First-principles data

Task: estimate the SCAN+rVV10 result for Rb2SeCl4IBr [I4mm] (+2.4% biaxial strain in the (110) plane).
Answer: V/N 31.0 Å³/atom

Task: estimate the r2SCAN+D3(BJ) result for IrIn6 [P4/mmm] (-2% biaxial strain in the (001) plane).
Answer: V/N 23.2 Å³/atom

Task: estimate the PET-OMAD-S (machine-learned potential) result for AuGe4Ni4PdRh2 [No. 107] ((001) in-plane biaxial strain of +1.6%).
Answer: V/N 13.4 Å³/atom

Task: estimate the PET-MAD-S 1.6+D3(BJ) (machine-learned potential) result for Hf3S5Se [No. 8].
Answer: V/N 22.9 Å³/atom

Task: estimate the r2SCAN result for Fe2PbS4 [No. 87].
Answer: V/N 22.5 Å³/atom

Q: What does r2SCAN0 give for ordered In0.4Ga0.6N [No. 119]?
A: The V/N is 12.7 Å³/atom.

Q: What does rev-vdW-DF2 give for BN [No. 187] (under uniaxial strain of -1.5% in the [1-100] direction)?
A: The V/N is 8.7 Å³/atom.
When unstrained BN (F-43m) is measured, the volume is 5.91 Å³/atom (diffraction).

Task: estimate the SevenNet-l3i5 (machine-learned potential) result for anti-CdI2-type Ti2O [P-3m1] (+2% uniaxial strain along [1-100]).
Answer: V/N 12.5 Å³/atom

Task: estimate the vdW-DF3-opt1 result for Ge2PdY [No. 166].
Answer: V/N 18.8 Å³/atom

Task: estimate the r2SCAN+D3(BJ) result for AgAl2AuO4 [No. 187].
Answer: V/N 10.9 Å³/atom

Task: estimate the r2SCAN result for Cl2IRb [No. 166].
Answer: V/N 33.8 Å³/atom

Q: What does CAM-B3LYP give for ordered In0.25Ga0.75Sb [No. 160]?
A: The V/N is 30.2 Å³/atom.

Q: What does r2SCAN give for Al2Ga2S2Se3Te [No. 1]?
A: The V/N is 25.5 Å³/atom.

Task: estimate the r2SCAN+D3(BJ) result for Br6Cu2Sn [No. 148].
Answer: V/N 27.0 Å³/atom

Task: estimate the r2SCAN+rVV10 result for Cu3La2Pt [No. 25].
Answer: V/N 20.8 Å³/atom

Task: estimate the r2SCAN result for CdCsCuS2 [No. 67].
Answer: V/N 27.3 Å³/atom

Q: What does PET-OMat-S (machine-learned potential) give for InNi3Sn2 [No. 191] ((0001) in-plane biaxial strain of +3%)?
A: The V/N is 18.2 Å³/atom.

Q: What does MACE-MPA-0 (machine-learned potential) give for EuOF [R-3m]?
A: The V/N is 14.6 Å³/atom.

Task: estimate the SG4 result for AlAsGaSb [No. 25] ((001) in-plane biaxial strain of -1.6%).
Answer: V/N 25.2 Å³/atom

Task: estimate the PBEsol result for BaGePdSi2 [No. 107].
Answer: V/N 19.9 Å³/atom

Task: estimate the LDA result for Al5Ba2GaMg2 [No. 21].
Answer: V/N 23.6 Å³/atom

Q: What does r2SCAN give for AgGaSTe [No. 24]?
A: The V/N is 25.7 Å³/atom.

Q: What does PBEsol give for ordered ScTe0.5S0.5 [No. 160] ((11-20) in-plane biaxial strain of +2%)?
A: The V/N is 20.8 Å³/atom.

Q: What does SCAN+rVV10 give for ordered Si0.5Sn0.5 [No. 44]?
A: The V/N is 28.3 Å³/atom.